First-principles data

Formula & Space group & System & measured & Method & Remark & Result \\
\hline
Mo$_4$S$_3$SeTe$_4$ & P3m1, trigonal & biaxially strained by +1.6% in the (0001) plane & - & rVV10 & - & energy difference ΔE with respect to the unstrained lattice 6.098 meV per atom; average in-plane stress (tensile positive) 2.619 GPa \\
MgCaNa$_2$As$_2$ & P-4m2, tetragonal & - & - & DFT-PBEsol & - & polycrystalline shear modulus in the Voigt-Reuss-Hill approximation 12.67 GPa; aggregate Young's modulus Y (VRH) 33.23 GPa; elastic stiffness coefficient c$_{11}$ 57.97 GPa; elastic stiffness coefficient c$_{12}$ 7.62 GPa; elastic stiffness coefficient c$_{13}$ 19.12 GPa \\
Ag2ZnPbO4 & I-4 & - & - & DFT-r2SCAN & - & theoretical band gap 0.00 eV \\
L21 SnCo$_2$Sc & - & - & ordered moment 0.55 μB (for Co, magnetization at 5 K) & DFT-HSE06 & - & N(E) within ~0.2 eV of E$_F$ 0.479 states/eV per atom; spin polarization near E$_F$ -55.91 %; maximum spin magnetic moment on a single atom 1.804 μ_B \\
Hg5SSe4 & R3m & - & - & HISS & - & theoretical direct band gap 0.211 eV \\
NiCoPd$_2$Ca$_2$P$_4$ & C222, orthorhombic & - & - & PET-OMat-S (machine-learned potential) & - & average volume per atom 15.7 Å3/atom \\
zincblende SiGe & - & under +1.5% shear between [001] and [110] & - & DFT-r2SCAN & - & mean NN distance 2.392 angstrom; minimum first-shell coordination distance d$_{min}$ of Si 2.392 angstrom; longest Si bond length in the first coordination shell 2.409 angstrom \\
Cu$_2$BaGeS$_3$Se & P1, triclinic & biaxially strained by -1% in the (100) plane & - & DFT-r2SCAN & without LO-TO splitting & highest optical phonon frequency at Γ 385 1/cm \\
Ti2Au2Cu2InAl & P-4m2 & - & - & r²SCAN+rVV10 & - & N(E) within ~0.2 eV of E$_F$ 0.446 states/eV per atom \\
MoVTi$_2$N$_2$ & Imm2, orthorhombic & - & - & DFT-HSE06 & - & average volume per atom 11.7 Å3/atom \\
BaO$_4$Br$_2$ & Ccce, orthorhombic & - & - & MACE-MPA-0+D3(BJ) (machine-learned potential) & - & polycrystalline shear modulus in the Voigt-Reuss-Hill approximation 14.60 GPa; aggregate Young's modulus Y (VRH) 36.41 GPa; Poisson's ratio (Voigt–Reuss–Hill average) 0.247; longitudinal sound velocity v$_l$ (polycrystalline) 3.231 km/s; aggregate shear-wave velocity V$_S$ 1.873 km/s; Debye temperature from elastic constants 225.8 K \\
W$_2$GaCuO$_6$ & R3, rhombohedral & - & - & DFT-r2SCAN & - & lowest optical-branch frequency at the BZ center (negative for an imaginary mode) -232.5 1/cm \\
MnPbF$_6$ & R-3m, rhombohedral & - & - & GW (G0W0@HSE06) & - & theoretical band gap 6.41 eV \\
Te2Se & R3m & - & - & HSE06+D3(BJ) & - & theoretical band gap 0.76 eV \\
Ca2Pd3Ge & R-3m & - & - & DFT (LDA) & - & formation energy per atom -0.84 eV per atom \\
C54 TiSi$_2$ & - & biaxially strained by +1.6% in the (100) plane & unstrained TiSi2 (Fddd): plasma energy 4.2 eV (Drude fit to optical constants) & DFT-r2SCAN & - & N(E) within ~0.2 eV of E$_F$ 0.359 states/eV per atom; direction-averaged ω$_p$ 5.248 eV; mean ρ$_0$ × λ over crystal directions 12.11 10⁻¹⁶ Ω m²; energy difference ΔE with respect to the unstrained lattice 8.386 meV per atom; average in-plane stress (tensile positive) 5.712 GPa \\